{"compound": "trigonal MgCd2Zn5S8", "space_group": "P3m1, #156", "method": "r2SCAN", "remark": "without LO-TO splitting", "highest phonon wavenumber at q = 0 (without LO–TO splitting) [1/cm]": 400}
{"compound": "rhombohedral ZnCrF6", "space_group": "R-3, #148", "method": "PBEsol", "remark": "without LO-TO splitting", "highest phonon wavenumber at q = 0 (without LO–TO splitting) [1/cm]": 628}
{"compound": "Ti10PbSi", "space_group": "C2/m", "method": "SevenNet-0 (machine-learned potential)", "remark": "doubtful: it relaxed to a cell whose proportions differ from the given one's by over 8%; without LO-TO splitting", "highest phonon wavenumber at q = 0 (without LO–TO splitting) [1/cm]": 245}
{"compound": "monoclinic V3Zn6Al2Ga", "space_group": "C2/m, #12", "system": "at p = 2 GPa", "method": "PBEsol", "remark": "without LO-TO splitting", "highest phonon wavenumber at q = 0 (without LO–TO splitting) [1/cm]": 363}
{"compound": "tetragonal Sc2NbZn", "space_group": "P4/mmm, #123", "method": "PBEsol", "remark": "without LO-TO splitting", "highest phonon wavenumber at q = 0 (without LO–TO splitting) [1/cm]": 228}
{"compound": "Cs2AgBiBr6", "space_group": "Fm-3m", "system": "+0.5% biaxial strain in the (001) plane", "method": "r2SCAN", "remark": "without LO-TO splitting", "highest phonon wavenumber at q = 0 (without LO–TO splitting) [1/cm]": 173, "experimental value": "unstrained Cs2AgBiBr6 (Fm-3m): highest zone-centre phonon = 177.3 cm⁻¹ (single crystal, multi-wavelength Raman spectroscopy)"}
{"compound": "Sn4STe3", "space_group": "R-3m", "system": "-1% uniaxial strain along [11-20]", "method": "PBEsol", "remark": "doubtful: differences from other cells or methods may come from unequal k-meshes, smearings or other settings; without LO-TO splitting", "highest phonon wavenumber at q = 0 (without LO–TO splitting) [1/cm]": 184}
{"compound": "trigonal Hf2Nb2CN3", "space_group": "P-3m1, #164", "method": "HSE06", "remark": "without LO-TO splitting", "highest phonon wavenumber at q = 0 (without LO–TO splitting) [1/cm]": 732}